pyrite-type PtAs2 was studied in r²SCAN, where its lattice constant a equals 6.009 Å, its density equals 10.56 g/cm³, its mean distance to the nearest neighbour equals 2.447 Å and its mean distance from Pt to its 6 nearest neighbours equals 2.509 Å. In the lab, it shows a = 5.97 Å (cP12) and a density of 10.6 g/cm³ (sperrylite, natural mineral).
Substitutional Sn on the Al site in GaAlAs2 (space group No. 31) (1-in-8 replacement) was studied in PBE, where its lattice constant a equals 4.091 Å, its lattice constant b equals 7.079 Å, its lattice constant c equals 6.712 Å, its mean distance from the doped site to its 4 nearest neighbours equals 2.676 Å and its change in volume per atom equals 2.188 %.
Within PBE+D3(BJ), MoSeTe (space group No. 187) is found to have a lattice constant a of 3.378 Å and a lattice constant c of 13.18 Å.
Substitutional Si on the Ga site (site 2 of 5) in Ga5AlN6 (space group No. 156) (6.67% Si doping) was studied in PBEsol, where its lattice constant a equals 3.171 Å, its lattice constant c equals 15.48 Å, its mean distance from the doped site to its 4 nearest neighbours equals 1.782 Å and its change in volume per atom equals 0.080 %.
ScTi3N4 (space group R-3m) was studied in PBEsol, where its lattice constant a equals 3.012 Å and its lattice constant c equals 29.56 Å.
Within PBE, substitutional B on the C site in Mo3C2P (space group No. 155) (1-in-8 replacement) is found to have a lattice constant a of 5.281 Å, a lattice constant c of 8.884 Å, a mean distance from the doped site to its 6 nearest neighbours of 2.315 Å and a change in volume per atom of 0.544 %.
Substitutional Zn on the Ni site in MgLa2Ni2 (space group No. 127) (12.5% Zn doping) was studied in PBEsol, where its lattice constant a equals 7.598 Å, its lattice constant c equals 3.835 Å, its mean distance from the doped site to its nearest neighbour equals 2.560 Å and its change in volume per atom equals 2.193 %.
Substitutional Pb on the Ga site in Ga2S2Te (space group No. 109) (1-in-12 replacement) was studied in r²SCAN, where its lattice constant a equals 7.197 Å, its lattice constant c equals 10.38 Å, its mean distance from the doped site to its 4 nearest neighbours equals 2.798 Å and its change in volume per atom equals 3.297 %.
SnSi3Ge4 (space group No. 8) was studied in PBEsol, where its lattice constant a equals 13.37 Å, its lattice constant b equals 4.020 Å, its lattice constant c equals 6.967 Å and its β of the conventional cell equals 99.97 °.
Within PBE, fluorite CdF2 is found to have a lattice constant a of 5.479 Å. In the lab, CdF2 (Fm-3m) shows a = 5.388 Å (cubic).
Within PBE, HfTiSi4 (space group P2/c) is found to have a lattice constant a of 6.082 Å, a lattice constant b of 4.932 Å, a lattice constant c of 6.085 Å, a density of 6.166 g/cm³, a mean distance to the nearest neighbour of 2.570 Å and a β of the conventional cell of 91.96 °.
Cs4As3Cl3 (space group No. 8) was studied in r²SCAN, where its lattice constant a equals 10.34 Å, its lattice constant b equals 9.021 Å, its lattice constant c equals 9.515 Å, its density equals 3.393 g/cm³, its mean distance to the nearest neighbour equals 3.070 Å and its β of the conventional cell equals 108.0 °.
Within PBE, GeSi5C5Sn (space group No. 156) is found to have a lattice constant a of 3.251 Å and a lattice constant c of 16.77 Å.
Within PBE, Li substituting for Na (site 1 of 4) in Na6Cl5Br (space group P2/m) (1 in 12) is found to have a lattice constant a of 5.726 Å, a lattice constant b of 5.723 Å, a lattice constant c of 9.028 Å, a mean distance from the doped site to its 6 nearest neighbours of 2.758 Å and a change in volume per atom of -1.932 %.
Substitutional S on the N site (next to 4 In, 1 Sc and 1 Y) in Y2ScInN4 (space group No. 99) (1-in-16 replacement) was studied in PBEsol, where its lattice constant a equals 3.383 Å, its lattice constant c equals 9.473 Å, its mean distance from the doped site to its 6 nearest neighbours equals 2.533 Å and its change in volume per atom equals 2.763 %.
Si3Ge2Sn (space group P3m1) was studied in r²SCAN, where its lattice constant a equals 4.032 Å, its lattice constant c equals 9.889 Å, its density equals 4.152 g/cm³, its mean distance to the nearest neighbour equals 2.410 Å and its shortest distance between two atoms other than H equals 2.338 Å.
CuPt-type Ga2AsSb was studied in r²SCAN, where its lattice constant a equals 4.178 Å and its lattice constant c equals 20.49 Å.
Substitutional Mn on the Cd site in Cd2SSe (space group No. 115) (6.25% Mn doping) was studied in PBEsol, where its lattice constant a equals 4.199 Å, its lattice constant c equals 5.939 Å, its mean distance from the doped site to its 4 nearest neighbours equals 2.441 Å and its change in volume per atom equals -1.102 %.
Within PBE, InAl3O6 (space group Cm) is found to have a lattice constant a of 12.40 Å, a lattice constant b of 3.070 Å, a lattice constant c of 5.865 Å, a density of 4.450 g/cm³, a mean distance to the nearest neighbour of 1.834 Å and a mean distance from Al to its 4 nearest neighbours of 1.846 Å.
Within PBE, α-cristobalite-like CO2 (space group P41212) is found to have a lattice constant a of 4.075 Å, a lattice constant c of 5.659 Å, a density of 3.110 g/cm³, a mean distance to the nearest neighbour of 1.380 Å and a shortest distance between two atoms of 1.380 Å. In experiments on CO2 (cubic, Pa-3), the density is 1.56 g/cm³ (194 K).
Within r²SCAN+D3(BJ), substitutional Te on the Se site (site 1 of 2) in WSeS (space group No. 12) (1-in-8 replacement) is found to have a lattice constant a of 26.45 Å, a lattice constant b of 3.244 Å, a lattice constant c of 5.601 Å, a mean distance from the doped site to its 3 nearest neighbours of 2.706 Å and a change in volume per atom of 1.861 %.
LiNbF6 (space group No. 148) (biaxial ε∥ = -2% in (0001) ∥ {111}_cubic) was studied in PBEsol, where its lattice constant a equals 5.425 Å and its lattice constant c equals 13.59 Å. In experiments on unstrained LiNbF6 (R-3), a = 5.318, c = 13.586 Å (299 K, synchrotron powder XRD).
Pt3NiAl6 (space group No. 156) was studied in PBEsol, where its lattice constant a equals 4.157 Å and its lattice constant c equals 10.23 Å.
Within PBE+D3(BJ), Sn substituting for V in α-V2O5 (space group Pmmn) (12.5% Sn) is found to have a lattice constant a of 3.565 Å, a lattice constant b of 12.15 Å, a lattice constant c of 4.155 Å, a mean distance from the doped site to its 5 nearest neighbours of 2.047 Å and a change in volume per atom of -0.568 %.
Within PBE+D3(BJ), In3GaSe4 (space group P3m1) is found to have a lattice constant a of 3.954 Å and a lattice constant c of 16.55 Å.
Substitutional Pd on the Ru site in TaRuCo2 (space group No. 123) (1-in-8 replacement) was studied in PBEsol, where its lattice constant a equals 3.705 Å, its lattice constant c equals 3.655 Å, its mean distance from the doped site to its 12 nearest neighbours equals 2.628 Å and its change in volume per atom equals 0.194 %.
NiZnSb (space group F-43m) was studied in PBEsol, where its lattice constant a equals 5.847 Å, its density equals 8.168 g/cm³, its mean distance to the nearest neighbour equals 2.532 Å and its shortest distance between two atoms equals 2.532 Å.
NbW2MoSe8 (space group P-6m2) was studied in r²SCAN+D3(BJ), where its lattice constant a equals 3.338 Å and its lattice constant c equals 25.93 Å.
Substitutional Cl on the O site (4-fold site) in InFeO3 (space group No. 194) (16.7% Cl doping) was studied in LDA, where its lattice constant a equals 3.326 Å, its lattice constant c equals 13.18 Å, its mean distance from the doped site to its nearest neighbour equals 2.660 Å and its change in volume per atom equals 16.62 %.
Substitutional As on the Ge site in LaRu3GeSi (space group No. 188) (25% As doping) was studied in PBEsol (remark: doubtful: the cell's symmetry or starting geometry may have kept it from a lower structure), where its lattice constant a equals 5.623 Å, its lattice constant c equals 7.352 Å, its mean distance from the doped site to its 6 nearest neighbours equals 2.457 Å and its change in volume per atom equals 0.455 %.
Substitutional As on the Se site in a sheet of Al2TeSe (1-in-9 replacement) was studied in PBEsol, where its lattice constant a equals 3.912 Å, its height between the outermost atoms equals 5.043 Å, its mean distance from the doped site to its 3 nearest neighbours equals 2.455 Å and its change in area per atom equals 0.795 %.
Within PBEsol, In6GaP2As5 (space group Cm) is found to have a lattice constant a of 7.316 Å, a lattice constant b of 4.224 Å and a lattice constant c of 24.26 Å.